Co2GeZr (Fm-3m) was studied in r²SCAN, where its maximum local magnetic moment equals 1.21 μB, its magnetisation μ0M equals 0.42 T, its unsigned degree of spin polarisation at EF equals 100 % and its energy advantage of parallel spin alignment over the best alternative arrangement equals 140 meV per magnetic atom.
Within r2SCAN+rVV10, orthorhombic silicon diarsenide is found to have a net spin moment of 0.0 μB/atom.
Within r²SCAN, BaK2Te2 (P-3m1) is found to have an E_f of -1.5 eV per atom.
Within r2SCAN+rVV10, SeO2 (Pbcm) is found to have a cell volume per atom of 14 Å^3/atom. In the lab, SeO2 (P42/mbc) shows a volume of 14.58 Å³/atom (139 K, diffraction).
Within r²SCAN, GdAl3C3 (P63/mmc) is found to have an E_f of -0.4 eV per atom.
Within PBEsol, NaNi2Sb2Ta (R3m) is found to have an E_f of -0.3 eV per atom.
Within r²SCAN, Na3P4Ru4 (I4/mmm) is found to have a cell volume per atom of 16 Å^3/atom.
Within PBE, BN2Na3 (P42/mnm) is found to have a cell volume per atom of 14 Å^3/atom. Experimentally, BN2Na3 (P21/c) has a volume of 13.87 Å³/atom (diffraction).
Within r²SCAN, strontium silicofluoride (R-3m) is found to have a cell volume per atom of 12 Å^3/atom.
Within HSE06, inverse spinel cupric ferrite (Imma) is found to have a net spin moment of 0.1 μB/atom. As measured, CuFe2O4 (inverse spinel, Fd-3m) has a saturation moment per atom of 0.186 μB.
Within DD-r2SCANH, dipotassium pentafluoroaluminate (P4/mmm) is found to have a calculated energy gap of 13.1 eV.
BrCs6OSb (F-43m) was studied in r2SCAN+rVV10, where its crystal density equals 4.53 g cm⁻³, its formation energy ΔEcp relative to the most competing phases equals 20 meV/atom and its cohesive energy equals 2.42 eV per atom.
Sr5Pb2S2I10 (P3m1) was studied in r2SCAN+rVV10, where its net spin moment equals 0.0 μB/atom.
Within r2SCAN+U, AgF8W (P21/m) is found to have a maximum local magnetic moment of 0.47 μB, a magnetisation μ0M of 0.00 T and an energy advantage of parallel spin alignment over the best alternative arrangement of -82 meV per magnetic atom.
Br3IZr2 (Pm) was studied in HSE06, where its calculated energy gap equals 0.1 eV.
Within r2SCAN fit to orders, KLiMn2P2 (P4/nmm) (transition: Néel) is found to have a θCW (fit to energies of magnetic configurations) of -2608 K.
Eu2TeCl2 (P-3m1) was studied in PBE, where its maximum local magnetic moment equals 6.84 μB, its magnetisation μ0M equals 1.04 T and its energy advantage of parallel spin alignment over the best alternative arrangement equals 1 meV per magnetic atom.
Within PBE, CFe2SiU (Cmcm) is found to have a maximum local magnetic moment of 0.99 μB, a magnetisation μ0M of 0.00 T, an unsigned degree of spin polarisation at EF of 0.0 % and an energy advantage of parallel spin alignment over the best alternative arrangement of -1 meV per magnetic atom.
Within r²SCAN, Ca6HgPbO2 (Fm-3m) is found to have a crystal density of 5.03 g cm⁻³, a formation energy ΔEcp relative to the most competing phases of 51 meV/atom, a cohesive energy of 3.76 eV per atom and a DOS at EF of 0.57 per eV per atom.
holmium oxide hydroxide (Pmn21) was studied in HSE06 (remark: 4f levels left out), where its calculated energy gap equals 5.8 eV.
ThPa2Hf2P5 (P63/mmc) was studied in r²SCAN, where its E_f equals -1.4 eV per atom.
Mg4P2Te (I-4m2) was studied in HSE06, where its net spin moment equals 0.0 μB/atom.
Within r²SCAN, delafossite AgO2Sc is found to have a net spin moment of 0.0 μB/atom.
Within r²SCAN, Co2FeTiS4 (Cm) is found to have a net spin moment of 0.0 μB/atom.